crystal; symmetry; case; theory; result; experiment
Cu2ZnSnO4; P-3m1; -1% biaxial strain in the (0001) plane; DFT-PBEsol; "lattice parameter along the a axis 3.200 Å; lattice parameter c 11.56 Å; ρ_calc 6.074 g/cm^3; average nearest-neighbor distance 1.894 Å; shortest Zn–neighbor distance in the first coordination shell 2.097 Å; first-shell Zn bond distance (max.) 2.097 Å"; -
kagome LuMn6Sn6; P6/mmm; +2% biaxial strain in the (0001) plane; DFT-PBE; "lattice parameter along the a axis 5.539 Å; lattice parameter c 8.876 Å; ρ_calc 8.570 g/cm^3; average nearest-neighbor distance 2.767 Å; shortest Lu–neighbor distance in the first coordination shell 2.958 Å; first-shell Lu bond distance (max.) 3.539 Å"; unstrained LuMn6Sn6 (P6/mmm): a = 5.507, c = 8.994 Å